Calculated properties

KAgC2 [P4/mmm, no. 123], (110) face, t_film = 6.0 Å by DFT (PBEsol) → calculated minimum direct band gap 2.785 eV
NaAgIn2Te4 [I-42m, no. 121] by HISS → calculated minimum direct band gap 1.343 eV, directionally averaged hole effective mass (harmonic mean) 0.356 m0
Cs2PdBi2 [Cmcm], (010) surface, 15.1 Å film by HSE06 hybrid DFT → calculated minimum direct band gap 1.256 eV
Pb3CdSSe3 [Imm2, no. 44], two-dimensional crystal, 2-layer-thick film by HSE06 hybrid DFT → calculated minimum direct band gap 1.576 eV, directionally averaged hole effective mass (harmonic mean) 0.212 m0
In3N2P [Imm2] by HISS → calculated minimum direct band gap 0.318 eV
Mg2AgInSe4 [Cm, no. 8] by HSE06 hybrid DFT → calculated minimum direct band gap 1.142 eV
Al2B4N5P [R3], sheet, 2 layers by HSE12s → calculated minimum direct band gap 2.079 eV
cristobalite SiO2 [P41212, no. 92], (101) face, t_film = 8.2 Å by HSE06 hybrid DFT → calculated minimum direct band gap 7.120 eV; vs lab value: bulk SiO2 (P42/mnm): optical gap = 8.75 eV (single crystal, 290 K, optical absorption threshold)
LaBrI2 [P21/m, no. 11], (010) face, t_film = 11.4 Å by HSE06 hybrid DFT → calculated minimum direct band gap 3.457 eV
AgBS2 [P21], (001) surface, 14.2 Å film by DFT-LDA → calculated minimum direct band gap 1.227 eV
AlB5N6 [C2, no. 5], (100) face, t_film = 7.9 Å by HSE06 hybrid DFT → calculated minimum direct band gap 3.485 eV
fergusonite LaNbO4, (110) face, t_film = 14.6 Å by HSE06 hybrid DFT → calculated minimum direct band gap 5.333 eV; vs lab value: bulk LaNbO4 (monoclinic fergusonite, C2/c): band gap = 4.35 eV (powder, UV-vis diffuse reflectance)
alpha-NaVO3 [C2/c], (001) surface, 11.1 Å film by HSE06 hybrid DFT → calculated minimum direct band gap 4.751 eV; vs lab value: bulk NaVO3 (C2/c): band gap = 3.1 eV (powder, 295 K, diffuse reflectance)
HfSn2S6 [C2/m, no. 12], two-dimensional crystal, 2-layer-thick film by HSE06@PBE → calculated minimum direct band gap 2.347 eV
half-Heusler LiMgN, (110) face, t_film = 5.3 Å by r²SCAN+rVV10 → calculated minimum direct band gap 1.472 eV; vs lab value: bulk LiMgN (alloy, Fm-3m): band gap = 3.2 eV (photoacoustic spectroscopy)
YbBr2 [Pbca, no. 61] by HSE06 hybrid DFT (remark: doubtful) → calculated minimum direct band gap 3.152 eV
KInS [Cmcm, no. 63], (001) face, t_film = 6.0 Å by HISS → calculated minimum direct band gap 2.296 eV
Sn3Ge2Si [I-4m2], (100) surface, 8.6 Å film, hydrogen-capped by HSEsol → calculated minimum direct band gap 1.475 eV
KHO [P21/c], (010) surface, 3.9 Å film by r2SCAN meta-GGA → calculated minimum direct band gap 3.619 eV
Y2Ge3N4O3, (100) film, about 8 Å thick (on the ordered crystal's own axes), with Sb for the outermost N by MS-B86bl → calculated minimum direct band gap 0.398 eV
Ba3Se2Po [P-3m1] by HSE06 hybrid DFT → calculated minimum direct band gap 2.502 eV
Sr4O3F2 [C2/m, no. 12], (010) face, t_film = 5.4 Å by HSE06 hybrid DFT → calculated minimum direct band gap 2.476 eV
Cd4HgS4Te [Imm2, no. 44], (100) face, t_film = 4.2 Å by HSE06 hybrid DFT → calculated minimum direct band gap 2.090 eV
BiGaSe3 [P21/m], (001) surface, 20.0 Å film by DFT (PBEsol) → calculated minimum direct band gap 0.576 eV
Ba2BiSbO6 [C2/m], (010) surface, 12.0 Å film by BEEF-vdW → calculated minimum direct band gap 1.833 eV
MgPbSSe [P-6m2], (11-20) surface, 6.0 Å film by GW (G0W0 from PBEsol) → calculated minimum direct band gap 1.697 eV
KAgF6 [R-3m, no. 166], (11-20) face, t_film = 7.7 Å by mBEEF → calculated minimum direct band gap 2.254 eV
RbKCaH4 [I4mm, no. 107], (100) face, t_film = 4.4 Å by DFT (PBEsol) → calculated minimum direct band gap 3.334 eV
Ca2AsH [P4/nmm, no. 129], (001) face, t_film = 8.1 Å by N12 → calculated minimum direct band gap 1.518 eV
K2YO6I [Fm-3m, no. 225] by HSE06 hybrid DFT → calculated minimum direct band gap 4.435 eV
Ba3Sc2Bi4 [C2/m, no. 12], (010) face, t_film = 9.9 Å by HSE06 hybrid DFT → calculated minimum direct band gap 0.840 eV
CsNaPH [P3m1, no. 156], (11-20) face, t_film = 15.2 Å by HSE06 hybrid DFT → calculated minimum direct band gap 1.659 eV